Computed values

crystal, symmetry, system, theory, remark, result, measured
HfZrMo₂N₄, #25, "+2% biaxial strain in the (001) plane, other dimensions held", DFT-PBEsol, -, calculated band gap 0.00 eV, -
As (arsenic), -, "sheet, +3% uniaxial strain in its plane, at right angles to a shortest lattice vector", DFT-PBEsol, -, reciprocal of the direction-averaged inverse hole effective mass 0.072 mₑ; ΔE vs. the undeformed cell 1.153 meV/atom; 2D uniaxial stress σ (positive in tension) 0.303 N/m, -
IrMn, #12, +0.75% biaxial strain in the (001) plane, PET-OMat-S (machine-learned potential), -, ΔE vs. the undeformed cell 1.456 meV/atom; average in-plane stress (σ_xx + σ_yy)/2 (tensile > 0) 2.063 GPa, -
AuCuSb₂, #164, -, PET-OMat-S (machine-learned potential), -, ΔE_f -0.03 eV per atom, -
RbLiPb2Cl6, P4/mmm, at 3 GPa, DFT-PBE, -, "calculated direct gap E_g,dir 2.041 eV", -
HfZrC₂, #166, at 10 GPa, SevenNet-l3i5 (machine-learned potential), -, cell volume per atom 12.4 Å³/atom, -
TiWNb₅Ru₇, #38, -, DFT (LDA), doubtful: it includes the strain energy of another functional's geometry, ΔE_f -0.16 eV per atom, -
HfTi7Si8, Pm, -, DFT (r2SCAN), -, a 5.027 Å; b-axis length 3.646 Å; c-axis length 13.12 Å; mass per unit volume 5.096 g/cm³; average nearest-neighbor distance ⟨d_NN⟩ 2.488 Å; interaxial angle β in the conventional cell 90.25 degrees, -
InBiSTe₂, -, sheet, revPBE, -, calculated band gap 0.64 eV, -
Fe₂AuGa, #123, -, DFT-PBEsol, -, magnetic moment per atom 1.21 Bohr magnetons per atom, -
α-Si3N4, P31c, -1% biaxial strain in the (0001) plane, DFT-PBE, -, reciprocal of the direction-averaged inverse hole effective mass 1.496 mₑ, -
fergusonite YNbO4, C2/c, +1.5% uniaxial strain along [001], r2SCAN+rVV10, doubtful, CBM effective mass 1.56 mₑ, -
HfTiO₄ (hafnium titanate), #119, +2% biaxial strain in the (001) plane, LDA+U, -, calculated band gap 2.35 eV, "HfTiO4 (orthorhombic, Pbcn): optical gap 3.42 eV (film, annealed, indirect allowed transition, XPS Hf:Ti 0.38:0.62, optical absorption)"
LaFe₂P₂, #139, -, DFT-PBE, doubtful: it includes the strain energy of another functional's geometry, ΔE_f -0.91 eV per atom, -
LiNaO₂, #123, -, DFT (r2SCAN), -, cell volume per atom 10.8 Å³/atom, -
ReMnPt₄Ga₂, #166, at 1.5 GPa, DFT-PBEsol, doubtful: the cell may not be fully relaxed, volumetric change -0.483 %, -
Ga₄PAs₂Sb, #38, -, DFT-PBE, -, frequency of the lowest Γ-point optical mode (negative values denote imaginary frequencies) 46.66 cm-1, -
In₃AlO₆, #146, +1.5% biaxial strain in the (11-20) plane, DFT (r2SCAN), -, ΔE vs. the undeformed cell 4.210 meV/atom; average in-plane stress (σ_xx + σ_yy)/2 (tensile > 0) 4.165 GPa, -
InGa₃As₄, #115, -, PBE0, -, calculated band gap 1.69 eV, "In0.25Ga0.75As (alloy, F-43m): band gap 1.18 eV (film, strained on GaAs, optical measurement)"
L12 AgPt₃, -, -, PET-OMat-S (machine-learned potential), -, K_0 191 GPa, -
La2Zr2O7, Fd-3m, -, DFT (r2SCAN), -, cell volume per atom 14.4 Å³/atom, volume 14.26 Å³/atom (diffraction)
LaYNb₂O₈, #82, -, DFT-PBE, -, calculated band gap 4.02 eV, -
CuSnO₂, #129, -, DFT-PBEsol, -, ΔE_f -0.87 eV per atom, -
HfZr₃, #187, -, DFT (r2SCAN), -, DOS within ~0.2 eV of E_F 0.804 states/eV per atom; mean Fermi speed 3.531 10⁵ m/s, -
cubic hafnia, #225, -, PBE+U, -, CBM effective mass 0.82 mₑ, -
HfWO₅, #6, -, DFT-PBE, -, ΔE_f -2.72 eV per atom, -
TaNbSb₂, #44, -, RPBE, -, ΔE_f -0.02 eV per atom, -
WMoS3O, P1, -, DFT-PBEsol, "doubtful: the cells may differ in a second way, such as a distortion that only some of them made, so their differences needn't come from the stated change", ΔE_f -0.87 eV per atom, -
RuIr2Co, C2/m, +0.8% biaxial strain in the (001) plane, DFT-PBE, -, DOS within ~0.2 eV of E_F 1.167 states/eV per atom; mean Fermi speed 4.130 10⁵ m/s; degree of spin polarisation around E_F -10.65 %; largest on-site spin moment 1.316 Bohr magnetons; ΔE vs. the undeformed cell 3.049 meV/atom; average in-plane stress (σ_xx + σ_yy)/2 (tensile > 0) 4.524 GPa, -
cubic CsO₄Cl, #216, -0.5% uniaxial strain along [110], DFT (LDA), -, "calculated direct gap E_g,dir 5.436 eV", -
InAl₂PAs₂, #44, -, SCAN, doubtful: it includes the strain energy of another functional's geometry, ΔE_f -0.53 eV per atom, -
Mg₂Zn, #155, -, DFT-PBE, -, DOS within ~0.2 eV of E_F 0.322 states/eV per atom; E − E(P6̄m2) -2.52 meV/atom, -